{"compound": "BiInSi2Te6", "space_group": "R3", "system": "temperature: 300", "method": "Boltzmann equation in r²SCAN+rVV10", "mean lattice thermal conductivity at 300 K by the Boltzmann equation in r2SCAN [W/(m K)]": 1.74, "lattice thermal conductivity in its worst direction at 300 K by the Boltzmann equation in r2SCAN [W/(m K)]": 0.77, "ratio of the best direction's lattice thermal conductivity to the worst's at 300 K by the Boltzmann equation in r2SCAN": 2.86, "mean width of the phonons, as a share of their frequency, at 300 K by the Boltzmann equation in r2SCAN [%]": 2.00, "share of the lattice thermal conductivity that is tunnelling between modes at 300 K by the Boltzmann equation in r2SCAN [%]": 5.00}
{"compound": "perovskite lanthanum tungsten nitride", "system": "temperature: 300", "method": "Boltzmann equation in r²SCAN", "mean lattice thermal conductivity at 300 K by the Boltzmann equation in r2SCAN [W/(m K)]": 7.51, "lattice thermal conductivity in its worst direction at 300 K by the Boltzmann equation in r2SCAN [W/(m K)]": 6.86, "ratio of the best direction's lattice thermal conductivity to the worst's at 300 K by the Boltzmann equation in r2SCAN": 1.14, "mean width of the phonons, as a share of their frequency, at 300 K by the Boltzmann equation in r2SCAN [%]": 1.87, "share of the lattice thermal conductivity that is tunnelling between modes at 300 K by the Boltzmann equation in r2SCAN [%]": 6.75}
{"compound": "rhombohedral lanthanum aluminate", "space_group": "R-3c, rhombohedral", "system": "temperature: 300", "method": "Boltzmann equation in r²SCAN", "mean lattice thermal conductivity at 300 K by the Boltzmann equation in r2SCAN [W/(m K)]": 10.00, "lattice thermal conductivity in r2SCAN at 300 K in the worst direction [W/(m K)]": 9.40, "ratio of the best direction's lattice thermal conductivity to the worst's at 300 K by the Boltzmann equation in r2SCAN": 1.20, "mean width of the phonons, as a share of their frequency, at 300 K by the Boltzmann equation in r2SCAN [%]": 2.10, "share of the lattice thermal conductivity that is tunnelling between modes at 300 K by the Boltzmann equation in r2SCAN [%]": 7.00, "observed": "thermal conductivity = 11.5 W/(m K) (295 K, dc heated bar)"}
{"compound": "orthorhombic LaCd2ZnP3", "space_group": "Cmcm, orthorhombic", "system": "temperature: 300", "method": "Boltzmann equation in r²SCAN", "mean lattice thermal conductivity at 300 K by the Boltzmann equation in r2SCAN [W/(m K)]": 4.87, "lattice thermal conductivity in its worst direction at 300 K by the Boltzmann equation in r2SCAN [W/(m K)]": 1.19, "ratio of the best direction's lattice thermal conductivity to the worst's at 300 K by the Boltzmann equation in r2SCAN": 5.67, "mean width of the phonons, as a share of their frequency, at 300 K by the Boltzmann equation in r2SCAN [%]": 2.39, "share of the lattice thermal conductivity that is tunnelling between modes at 300 K by the Boltzmann equation in r2SCAN [%]": 2.61}
{"compound": "monoclinic ordered CdAs0.25P0.75", "space_group": "P2_1, monoclinic", "system": "temperature: 300", "method": "Boltzmann equation in r²SCAN+rVV10", "mean lattice thermal conductivity at 300 K by the Boltzmann equation in r2SCAN [W/(m K)]": 1.58, "lattice thermal conductivity in its worst direction at 300 K by the Boltzmann equation in r2SCAN [W/(m K)]": 1.35, "ratio of the best direction's lattice thermal conductivity to the worst's at 300 K by the Boltzmann equation in r2SCAN": 1.32, "mean width of the phonons, as a share of their frequency, at 300 K by the Boltzmann equation in r2SCAN [%]": 2.31, "share of the lattice thermal conductivity that is tunnelling between modes at 300 K by the Boltzmann equation in r2SCAN [%]": 8.04}
{"compound": "tetragonal PtSnO4", "space_group": "I4/m, tetragonal", "system": "temperature: 300", "method": "Boltzmann equation in r²SCAN", "mean lattice thermal conductivity at 300 K by the Boltzmann equation in r2SCAN [W/(m K)]": 25.66, "lattice thermal conductivity in r2SCAN at 300 K in the worst direction [W/(m K)]": 9.48, "ratio of the lattice thermal conductivity in r2SCAN at 300 K in the best direction to that in the worst": 6.1, "mean width of the phonons, as a share of their frequency, in r2SCAN at 300 K [%]": 0.5, "share of the lattice thermal conductivity that is tunnelling between modes at 300 K by the Boltzmann equation in r2SCAN [%]": 1.00}
{"compound": "trigonal CaSiTeO6", "space_group": "P312, trigonal", "system": "temperature: 300", "method": "Boltzmann equation in r²SCAN", "mean lattice thermal conductivity at 300 K by the Boltzmann equation in r2SCAN [W/(m K)]": 13.42, "lattice thermal conductivity in its worst direction at 300 K by the Boltzmann equation in r2SCAN [W/(m K)]": 6.01, "ratio of the best direction's lattice thermal conductivity to the worst's at 300 K by the Boltzmann equation in r2SCAN": 2.85, "mean width of the phonons, as a share of their frequency, at 300 K by the Boltzmann equation in r2SCAN [%]": 0.86, "share of the lattice thermal conductivity that is tunnelling between modes at 300 K by the Boltzmann equation in r2SCAN [%]": 1.23}
{"compound": "cubic ZrAuGa", "space_group": "F-43m, cubic", "system": "temperature: 300", "method": "Boltzmann equation in r²SCAN", "mean lattice thermal conductivity at 300 K by the Boltzmann equation in r2SCAN [W/(m K)]": 15.56, "lattice thermal conductivity in its worst direction at 300 K by the Boltzmann equation in r2SCAN [W/(m K)]": 15.56, "ratio of the best direction's lattice thermal conductivity to the worst's at 300 K by the Boltzmann equation in r2SCAN": 1.00, "mean width of the phonons, as a share of their frequency, at 300 K by the Boltzmann equation in r2SCAN [%]": 0.58, "share of the lattice thermal conductivity that is tunnelling between modes at 300 K by the Boltzmann equation in r2SCAN [%]": 0.72}